First-principles data

MACE-MPA-0 (machine-learned potential) predicts that wurtzite BP [P63mc] has a V/N of 11.8 Å3/atom. Experiment gives BP (F-43m) a volume of 11.77 Å³/atom (diffraction).

PBE+D3(BJ) predicts that In2AlAs3 [I-4m2] has a V/N of 26.7 Å3/atom.

DFT-LDA predicts that Ca2TiMnO6 [#123] (pressure: 12 GPa) (remark: not the ground state) has a V/N of 10.0 Å3/atom.

PBE+D3(BJ) predicts that 4H-zinc sulfide (P63mc configuration 2 prior to optimization) has a V/N of 19.6 Å3/atom. In experiments on it, the volume is 19.81 Å³/atom (4-layer polytype, diffraction).

GFN1-xTB (tight binding) gives InGa2N3 [#119] (uniaxially strained by -2% along [001]) a V/N of 14.1 Å3/atom.

GGA-PBEsol gives beta-cobalt a V/N of 10.4 Å3/atom. In the lab, Co (Fm-3m) shows a volume of 11.13 Å³/atom (diffraction).

GGA-PBEsol predicts that Zn2SnGeO6 [#12] (uniaxially strained by -1% along [001]) has a V/N of 11.4 Å3/atom.

GGA-PBE predicts that molybdenum phosphide [#187] (-1% equibiaxial strain in (0001)) has a V/N of 14.4 Å3/atom. In experiments on unstrained MoP (P-6m2), the volume is 14.35 Å³/atom (diffraction).